DFT results

In the lab, unstrained KNbO3 (R3m) shows a highest zone-centre phonon of 600 cm⁻¹ (A1(TO) frequency). rhombohedral KNbO₃ (+0.75% uniaxial strain along [1-100]) was studied in DFT-r2SCAN (remark: doubtful: the cells may differ in a second way, such as a distortion that only some of them made, so their differences needn't come from the stated change; without LO-TO splitting), where its highest optical phonon frequency at Γ equals 595 cm⁻¹.
Within DFT-r2SCAN, Co4Ni4AsP3 in I4mm (at 10 GPa) (remark: without LO-TO splitting) is found to have a highest optical phonon frequency at Γ of 501 cm⁻¹.
ordered CdS₀.₂Te₀.₈ in I4̄ (+1.12% shear strain between [001] and [110]) was studied in DFT-PBEsol (remark: without LO-TO splitting), where its highest optical phonon frequency at Γ equals 256 cm⁻¹.
Al2 As4 B1 Ga1 in R3m was studied in DFT-PBEsol (remark: without LO-TO splitting), where its highest optical phonon frequency at Γ equals 629 cm⁻¹.
Al5 As3 In2 Sb4 in R3m was studied in DFT-PBEsol (remark: without LO-TO splitting), where its highest optical phonon frequency at Γ equals 361 cm⁻¹.
stannite Cu2CdSnS4 in I-42m (+3.6% uniaxial strain along [100]) was studied in BEEF-vdW (remark: without LO-TO splitting), where its highest optical phonon frequency at Γ equals 314 cm⁻¹.
Within DFT-HSE06, LuMo2Si2 in I4/mmm (remark: without LO-TO splitting) is found to have a highest optical phonon frequency at Γ of 484 cm⁻¹.
Within DFT-r2SCAN, C1 Mn2 in I4/mcm (remark: without LO-TO splitting) is found to have a highest optical phonon frequency at Γ of 407 cm⁻¹.
ordered Al₁.₅Ga₀.₅SbBi in Fmm2 (-1% uniaxial strain along [010]) was studied in DFT-HSE06 (remark: without LO-TO splitting), where its highest optical phonon frequency at Γ equals 325 cm⁻¹.
loellingite FeAs₂ (at 2 GPa) was studied in PET-OMAD-S (machine-learned potential) (remark: without LO-TO splitting), where its highest optical phonon frequency at Γ equals 334 cm⁻¹.
Within DFT-r2SCAN, B1 Ga1 P2 in P4̄m2 (-0.5% uniaxial strain along [001]) (remark: without LO-TO splitting) is found to have a highest optical phonon frequency at Γ of 685 cm⁻¹.
Pd3Cu2Ge in Cmmm (-3% uniaxial strain along [010]) was studied in DFT-PBEsol (remark: without LO-TO splitting), where its highest optical phonon frequency at Γ equals 230 cm⁻¹.
Mo1 S1 Se3 Ti1 in P3m1 (+1.6% biaxial strain in the (0001) plane) was studied in rVV10 (remark: without LO-TO splitting), where its highest optical phonon frequency at Γ equals 345 cm⁻¹.
VTaP2 in P-3m1 was studied in DFT-r2SCAN (remark: without LO-TO splitting), where its highest optical phonon frequency at Γ equals 415 cm⁻¹.
inverse perovskite La₃InO was studied in DFT-r2SCAN (remark: without LO-TO splitting), where its highest optical phonon frequency at Γ equals 333 cm⁻¹.
Within DFT-PBEsol, Ag2 Au2 In1 Sb1 in P4̄m2 (remark: without LO-TO splitting) is found to have a highest optical phonon frequency at Γ of 152 cm⁻¹.
Pt1 Ti4 in R3̄m was studied in DFT-r2SCAN (remark: without LO-TO splitting), where its highest optical phonon frequency at Γ equals 267 cm⁻¹.
Within DFT-PBEsol, Ba2 O5 Y2 in C2/m (remark: without LO-TO splitting) is found to have a highest optical phonon frequency at Γ of 504 cm⁻¹.
Within PET-OMat-S (machine-learned potential), ordered MgSe₀.₅Te₀.₅ in R3̄m (+0.5% uniaxial strain along [1-100]) (remark: without LO-TO splitting) is found to have a highest optical phonon frequency at Γ of 294 cm⁻¹.
Within rVV10, CdI2-type TiTe₂ (+1% uniaxial strain along [1-100]) (remark: without LO-TO splitting) is found to have a highest optical phonon frequency at Γ of 249 cm⁻¹.
Al2 F6 Pd1 in Fm3̄m was studied in SevenNet-l3i5 (machine-learned potential) (remark: without LO-TO splitting), where its highest optical phonon frequency at Γ equals 537 cm⁻¹.
Within DFT-PBEsol, C4 Nb1 Si3 in P3m1 (remark: without LO-TO splitting) is found to have a highest optical phonon frequency at Γ of 835 cm⁻¹.
Measurements on unstrained Sr2VO4 (I4/mmm) find a highest zone-centre phonon of 605 cm⁻¹ (polycrystal, 280 K, Lorentz fit to infrared reflectivity). α-Sr₂VO₄ (+0.8% biaxial strain in the (100) plane) was studied in MACE-MPA-0 (machine-learned potential) (remark: without LO-TO splitting), where its highest optical phonon frequency at Γ equals 465 cm⁻¹.
Cu1 Ir2 Rh1 in P4mm was studied in DFT-PBEsol (remark: without LO-TO splitting), where its highest optical phonon frequency at Γ equals 247 cm⁻¹.